Computed values

Q: What does LDA give for cubic Sn3PbSe4 (tin lead selenide) (Pm-3m) (remark: doubtful: the result may have an error that comes from the set-up or the analysis)?
A: The G_Hill is 34.45 GPa, the E_VRH is 87.09 GPa, the Poisson's ratio (Voigt–Reuss–Hill average) is 0.264, the polycrystalline longitudinal elastic wave velocity vl is 3.905 km s⁻¹, the transverse elastic wave velocity in the polycrystal is 2.212 km s⁻¹ and the elastic-constant Debye temperature TD is 247.4 K.

Q: What does r2SCAN+D3(BJ) give for tetragonal ZnCdS2 (zinc cadmium sulfide) (P-4m2)?
A: The G_Hill is 23.82 GPa, the E_VRH is 64.37 GPa, the energy of mixing ΔE_mix (reference states: CdS and ZnS, both in space group F-43m) is 18.62 meV per atom, the Poisson's ratio (Voigt–Reuss–Hill average) is 0.351, the polycrystalline longitudinal elastic wave velocity vl is 4.756 km s⁻¹ and the transverse elastic wave velocity in the polycrystal is 2.278 km s⁻¹.

Task: estimate the PET-MAD-S 1.6 (machine-learned potential) result for monoclinic Pt6STe5 (Cm).
Answer: G_Hill 25.51 GPa and E_VRH 66.07 GPa

Task: estimate the MACE-MPA-0 (machine-learned potential) result for rhombohedral SrCaBrCl3 (R3m).
Answer: G_Hill 9.34 GPa, E_VRH 25.64 GPa and highest Gamma-point phonon wavenumber of the calculated cell 174.9 cm⁻¹

Q: What does PET-MAD-S 1.6 (machine-learned potential) give for cubic Cs4Sn3PbI12 (cesium tin lead iodide) (Im-3m)?
A: The G_Hill is 7.71 GPa, the E_VRH is 19.81 GPa and the highest Gamma-point phonon wavenumber of the calculated cell is 126.8 cm⁻¹.

Q: What does PET-OMAD-S (machine-learned potential) give for ScGe2NbTe8 (Cm)?
A: The G_Hill is 17.39 GPa, the E_VRH is 43.56 GPa, the Poisson's ratio (Voigt–Reuss–Hill average) is 0.252, the polycrystalline longitudinal elastic wave velocity vl is 2.832 km s⁻¹, the transverse elastic wave velocity in the polycrystal is 1.630 km s⁻¹ and the elastic-constant Debye temperature TD is 178.4 K.

Task: estimate the PET-OMat-S+D3(BJ) (machine-learned potential) result for InGa3Se4 (Cm).
Answer: G_Hill 17.56 GPa, E_VRH 44.19 GPa and Poisson's ratio (Voigt–Reuss–Hill average) 0.258

Q: What does PET-OMat-S (machine-learned potential) give for monoclinic TiIrSi2 (titanium iridium silicide) (P21/m)?
A: The G_Hill is 52.95 GPa and the E_VRH is 143.5 GPa.

Task: estimate the MACE-MPA-0 (machine-learned potential) result for orthorhombic HfSnS4 (hafnium tin sulfide) (Imma).
Answer: G_Hill 23.74 GPa, E_VRH 60.04 GPa, highest Gamma-point phonon wavenumber of the calculated cell 324.8 cm⁻¹, Poisson's ratio (Voigt–Reuss–Hill average) 0.265, polycrystalline longitudinal elastic wave velocity vl 3.883 km s⁻¹ and transverse elastic wave velocity in the polycrystal 2.197 km s⁻¹

Task: estimate the GFN1-xTB (tight binding) result for trigonal InGa3Al2P6 (indium gallium aluminum phosphide) (P3m1).
Answer: G_Hill 35.96 GPa, E_VRH 92.28 GPa, C11 122.2 GPa, C12 48.95 GPa, C13 36.78 GPa and C33 149.9 GPa

Task: estimate the PET-OMAD-S (machine-learned potential) result for monoclinic TiNbC2 (titanium niobium carbide) (P2/m).
Answer: G_Hill 153.8 GPa, E_VRH 383.6 GPa, highest Gamma-point phonon wavenumber of the calculated cell 668.7 cm⁻¹, Poisson's ratio (Voigt–Reuss–Hill average) 0.247, polycrystalline longitudinal elastic wave velocity vl 8.364 km s⁻¹ and transverse elastic wave velocity in the polycrystal 4.851 km s⁻¹

Q: What does PET-OMat-S (machine-learned potential) give for monoclinic SnGe4C (Cm)?
A: The G_Hill is 37.45 GPa, the E_VRH is 93.69 GPa, the Poisson's ratio (Voigt–Reuss–Hill average) is 0.251, the empirically estimated Vickers hardness is 5.654 GPa, the polycrystalline longitudinal elastic wave velocity vl is 4.563 km s⁻¹ and the transverse elastic wave velocity in the polycrystal is 2.631 km s⁻¹.

Q: What does LDA give for tetragonal SiGeC2 (P-4m2)?
A: The G_Hill is 172.4 GPa, the E_VRH is 409.1 GPa, the energy of mixing ΔE_mix (reference states: SiC and GeC, both in space group F-43m) is 6.091 meV per atom, the Poisson's ratio (Voigt–Reuss–Hill average) is 0.186, the polycrystalline longitudinal elastic wave velocity vl is 9.715 km s⁻¹ and the transverse elastic wave velocity in the polycrystal is 6.033 km s⁻¹.

Q: What does PET-MAD-S 1.6 (machine-learned potential) give for monoclinic HfZr4Ta2N7 (hafnium zirconium tantalum nitride) (C2/m)?
A: The G_Hill is 110.4 GPa, the E_VRH is 284.6 GPa and the highest Gamma-point phonon wavenumber of the calculated cell is 521.7 cm⁻¹.

Task: estimate the Stillinger-Weber (force field) result for zinc-blende CdS.
Answer: G_Hill 41.66 GPa, E_VRH 101.8 GPa, C11 108.0 GPa, C12 37.56 GPa, C44 46.59 GPa and Poisson's ratio (Voigt–Reuss–Hill average) 0.222
Measurements on CdS (P63mc) find a Poisson's ratio of 0.38. Measurements on CdS (hexagonal, P63mc) find a shear modulus of 15 GPa (polycrystal, 293 K) and a Young's modulus of 42 GPa (293 K, polycrystal average from single-crystal data).

Q: What does PET-OMat-S (machine-learned potential) give for hexagonal TiMoN2 (titanium molybdenum nitride) (P-6)?
A: The G_Hill is 134.3 GPa, the E_VRH is 348.0 GPa, the C11 is 436.3 GPa, the C12 is 224.1 GPa, the C13 is 164.8 GPa and the C33 is 580.7 GPa.

Q: What does PBE give for Na3LiH8O4Cl4 (C2/m)?
A: The G_Hill is 11.17 GPa, the E_VRH is 28.42 GPa, the highest Gamma-point phonon wavenumber of the calculated cell is 3411 cm⁻¹, the energy of mixing ΔE_mix (reference states: LiH2OCl and NaH2OCl, both in space group Cmcm) is 2.760 meV per atom, the Poisson's ratio (Voigt–Reuss–Hill average) is 0.272 and the polycrystalline longitudinal elastic wave velocity vl is 4.528 km s⁻¹.

Q: What does r2SCAN+D4 give for beta-GaN?
A: The G_Hill is 111.3 GPa, the E_VRH is 281.2 GPa, the C11 is 280.5 GPa, the C12 is 157.2 GPa, the C44 is 165.1 GPa and the Poisson's ratio (Voigt–Reuss–Hill average) is 0.264.
In experiments on it, the C11 is 285 GPa (4.7 K, picosecond acoustics). In experiments on GaN (F-43m), the Young's modulus is 293 GPa (film, Berkovich nanoindentation), the C12 is 149 GPa (film, 515 nm, 295 K, surface Brillouin scattering) and the C44 is 157.7 GPa (film, 515 nm, 295 K, surface Brillouin scattering). In experiments on GaN (P63mc), the shear modulus is 123 GPa (isotropic average of measured elastic constants) and the Poisson's ratio is 0.23 (biaxial strain, survey of literature data, x-ray lattice strain).

Q: What does MACE-MPA-0 (machine-learned potential) give for hexagonal Pd6Si2Ge (P-6)?
A: The G_Hill is 49.00 GPa, the E_VRH is 133.4 GPa, the highest Gamma-point phonon wavenumber of the calculated cell is 347.2 cm⁻¹ and the energy of mixing ΔE_mix (reference states: Pd2Si and Pd2Ge, both in space group P-62m) is -14.12 meV per atom.

Task: estimate the PBE+D3(BJ) result for tetragonal In4Sb2AsP (P-42m) (remark: doubtful).
Answer: G_Hill 18.07 GPa, E_VRH 48.28 GPa, Poisson's ratio (Voigt–Reuss–Hill average) 0.336, empirically estimated Vickers hardness 2.728 GPa, polycrystalline longitudinal elastic wave velocity vl 3.686 km s⁻¹ and transverse elastic wave velocity in the polycrystal 1.832 km s⁻¹

Task: estimate the PET-OMAD-S (machine-learned potential) result for tetragonal Li2CuVS4 (lithium copper vanadium sulfide) (P-42m).
Answer: G_Hill 7.34 GPa, E_VRH 19.31 GPa, highest Gamma-point phonon wavenumber of the calculated cell 494.3 cm⁻¹, Poisson's ratio (Voigt–Reuss–Hill average) 0.316, polycrystalline longitudinal elastic wave velocity vl 3.435 km s⁻¹ and transverse elastic wave velocity in the polycrystal 1.780 km s⁻¹

Q: What does SevenNet-0 (machine-learned potential) give for tetragonal HfZrN2 (hafnium zirconium nitride) (P4/mmm)?
A: The G_Hill is 98.57 GPa, the E_VRH is 263.6 GPa, the C11 is 394.5 GPa, the C12 is 248.2 GPa, the C13 is 166.7 GPa and the C33 is 476.2 GPa.

Q: What does PET-OMAD-S (machine-learned potential) give for face-centered cubic Au?
A: The G_Hill is 17.57 GPa, the E_VRH is 50.86 GPa, the C11 is 176.6 GPa, the C12 is 152.9 GPa and the C44 is 22.94 GPa.
When it is measured, the shear modulus is 27 GPa (fcc), the Young's modulus is 78.5 GPa (fcc, hard-drawn metal), the C11 is 190 GPa (fcc, 298 K), the C12 is 166 GPa (single crystal) and the C44 is 42 GPa (cubic, single crystal, 296.5 K).

Task: estimate the MACE-MPA-0 (machine-learned potential) result for hexagonal Y2SSe2 (P-6m2).
Answer: G_Hill 15.49 GPa, E_VRH 41.91 GPa, C11 88.47 GPa, C12 67.06 GPa, C13 -1.47 GPa and C33 124.1 GPa